Computed values

hexagonal La2O2S; r2SCAN; V/N: 19.8 Å³/atom [lab value: volume = 19.70 Å³/atom (diffraction)]
hexagonal C2WZr in P-6m2, no. 187; r2SCAN; V/N: 11.4 Å³/atom
trigonal GaN3Sc2 in P-3m1, no. 164; PET-OMAD-S (machine-learned potential); V/N: 10.6 Å³/atom
delafossite AlCuO2 in R-3m, no. 166, (0001) in-plane biaxial strain of +1%; PBE; V/N: 10.4 Å³/atom [lab value: unstrained AlCuO2 (R-3m): volume = 10.04 Å³/atom (diffraction)]
cubic CInLu3 in Pm-3m, no. 221; PBEsol; V/N: 21.0 Å³/atom
rhombohedral BrKO3 in R3m, no. 160, at 3 GPa; LDA; V/N: 14.1 Å³/atom [lab value: BrKO3 (R3m) at ambient pressure: volume = 16.95 Å³/atom (diffraction)]
zinc-blende AlP in F-43m, no. 216, (001) in-plane biaxial strain of +2%; PET-MAD-S 1.6 (machine-learned potential); V/N: 20.9 Å³/atom
tetragonal B2Co2La in I4/mmm, no. 139, under uniaxial strain of +2% in the [001] direction; r2SCAN; V/N: 13.3 Å³/atom
Nowotny–Juza AsLiZn, at 16 GPa; PET-MAD-S 1.6+D3(BJ) (machine-learned potential); V/N: 14.0 Å³/atom
cubic HfRh3 in Pm-3m, no. 221, (001) in-plane biaxial strain of -1.2%; MACE-MPA-0 (machine-learned potential); V/N: 15.3 Å³/atom [lab value: unstrained HfRh3 (Pm-3m): volume = 14.96 Å³/atom (diffraction)]
tetragonal InKSe2 in I4/mcm, no. 140; PET-OMAD-S (machine-learned potential); V/N: 27.6 Å³/atom [lab value: InKSe2 (C2/c): volume = 31.17 Å³/atom (diffraction)]
cubic SbTi3; PBE; V/N: 17.8 Å³/atom [lab value: volume = 17.76 Å³/atom (diffraction)]